Calculated properties

* brookite titanium(IV) oxide (space group Pbca), (010) surface plane, slab thickness = 4.6 Å: DFT (LDA) calculated band gap 3.36 eV; vs measured: bulk TiO2 (brookite, Pbca): band gap 3.1 eV
* Ni2PAsS2 (space group P21), (001) surface, 5.6 Å film: DFT-PBE calculated band gap 0.00 eV
* HgAs₂O₆ (space group P-31m): HSE06@PBE calculated band gap 2.17 eV
* Ca₄Hf₃ZrS₁₂ (space group Pm): HSE06@PBE calculated band gap 1.51 eV
* VRu₂IrO₈ (space group Pm): DFT (LDA) calculated band gap 0.00 eV
* In₆TeS₅, two-dimensional structure: HSE06@PBE calculated band gap 2.70 eV
* TiBrCl (space group P4/nmm), (100) surface plane, slab thickness = 9.2 Å: DFT-PBE (remark: doubtful: the cells may differ in a second way, such as a distortion that only some of them made, so their differences needn't come from the stated change) calculated band gap 0.27 eV
* Ta12GaGe3 (space group Fm-3): DFT-PBE calculated band gap 0.00 eV
* Hf₂ZrWO₈ (space group P-4m2): DFT (LDA) calculated band gap 0.00 eV
* rhombohedral elemental antimony, (0001) surface plane, slab thickness = 11.0 Å: DFT-PBE calculated band gap 0.00 eV; vs measured: bulk Sb (amorphous): band gap 0.1 eV
* Ge₂Si (space group Pmn2₁), (100) surface plane, H-capped slab of thickness 8.0 Å: TPSS calculated band gap 1.30 eV
* ordered Hf₀.₅Zr₀.₅O₂ (space group P2₁/m), (010) surface plane, slab thickness = 7.2 Å: HSE06@PBE calculated band gap 5.43 eV
* BN (boron nitride), film with its surfaces parallel to the (110) planes, approximately 8 Å thick: HSE06@PBE calculated band gap 3.91 eV
* clinopyroxene MgGeO3 (space group C2/c): DFT-HSE06 calculated band gap 4.32 eV; vs measured: MgGeO3 (Pbca): optical gap 5.68 eV (polycrystal, 295 K, diffuse reflectance)
* CsAsF₆ (caesium hexafluoroarsenate) (space group R-3): HSE06@PBE calculated band gap 8.22 eV
* MgZnGe₂O₆ (space group Cm): SCAN calculated band gap 0.76 eV
* ordered Cs₀.₅Rb₀.₅F (space group R-3m), (11-20) surface plane, slab thickness = 8.4 Å: HSE06@PBE calculated band gap 6.20 eV
* chalcopyrite silver indium ditelluride: HSE06@PBE calculated band gap 0.85 eV; vs measured: band gap 0.99 eV (300 K, indirect, absorption)
* GaAlSb2 (space group R3m): HSE06@PBE calculated band gap 1.02 eV
* TaNbO₅ (space group Pmn2₁), (100) surface plane, slab thickness = 9.6 Å: DFT-HSE06 calculated band gap 3.51 eV
* AgAuS (space group Cmcm), (100) surface, 4.5 Å film: WC calculated band gap 2.32 eV
* 2H-SnS2 (space group P-3m1), sheet, 1 layer: r2SCAN+D3(BJ) calculated band gap 1.89 eV; vs measured: SnS2 (P-3m1): band gap 2.27 eV (monolayer)
* GaS (gallium monosulfide) (space group R-3m), two-dimensional structure, 3L: HSE06@PBE calculated band gap 2.69 eV; vs measured: GaS (3-layer polytype, R-3m): band gap 2.55 eV (film, room-temperature photoluminescence)
* AlIn₂GaP₄ (space group P-42m): WC calculated band gap 1.17 eV; vs measured: Al0.25Ga0.25In0.5P (alloy, F-43m): band gap 2.25 eV (disordered alloy, at direct-indirect crossover composition)
* β-tin difluoride, (001) surface plane, slab thickness = 8.2 Å: HSE06@PBE (remark: doubtful: the cells may differ in a second way, such as a distortion that only some of them made, so their differences needn't come from the stated change) calculated band gap 4.55 eV
* AlB₂N₃, two-dimensional structure: DFT-PBE calculated band gap 3.80 eV
* Sr₂Pd₂In (space group C2/c): DFT-PBEsol calculated band gap 0.00 eV
* HfSn₂STe₃Se₂, two-dimensional structure: DFT-PBE calculated band gap 0.00 eV
* Ga3PAsSb (space group Imm2): HSE06@PBE calculated band gap 0.77 eV
* hexagonal diamond elemental silicon, (0001) surface plane, H-capped slab of thickness 15.8 Å: DFT-PBEsol calculated band gap 0.51 eV; vs measured: bulk Si (4-layer polytype, P63/mmc): band gap 1.2 eV (optical transmission)
* Hg2ZnSeTe2 (space group Imm2), (100) surface, 8.8 Å film: HSEsol calculated band gap 1.38 eV
* Mg₂Si (dimagnesium silicide) (space group Fm-3m): DFT-PBEsol (remark: doubtful: the gap is so narrow that the bands may be crossed or inverted) calculated band gap 0.11 eV; vs measured: band gap 0.77 eV (antifluorite, 0 K, indirect)